Simulation summary

compound; symmetry; system; method; remark; volume [Å³ per atom]; expt.
NiAs-type MoN; P6_3/mmc, no. 194; external pressure of 10 GPa; r²SCAN+rVV10; -; 10; MoN (P63mc) at ambient pressure: volume 10.01 Å³/atom (diffraction)
AuCoSi2As2; R3m, no. 160; -; SevenNet-l3i5 (machine-learned potential); doubtful: it relaxed to a cell whose proportions differ from the given one's by over 8%; 16; -
In8O8STe3; P4/mmm; -; DFT-PBEsol; -; 17; -
GaB3PSb2As; Pm, no. 6; -; DFT-r2SCAN; -; 17; -
rock-salt SnS; Fm-3m; -; DFT-PBE; -; 25; volume 24.39 Å³/atom (diffraction)
Rh2WTi; P4/mmm, no. 123; -0.8% equibiaxial strain in (001); DFT-PBE; -; 15; -
InNi2BiSb2; R3m; -; PET-OMat-S (machine-learned potential); -; 22; -
TaO2F; P4/mmm; -; SevenNet-0 (machine-learned potential); -; 16; -
In10CdCa; P6/mmm, no. 191; -; r²SCAN+rVV10; -; 28; -
Cu3PdAs2; P-4m2, no. 115; -; DFT (LDA); -; 14; -
AuSrSi3; I4mm, no. 107; +1.5% equibiaxial strain in (001); DFT-PBEsol; -; 19; -
LaSbN2I2; Pmm2, no. 25; -; vdW-DF; -; 31; -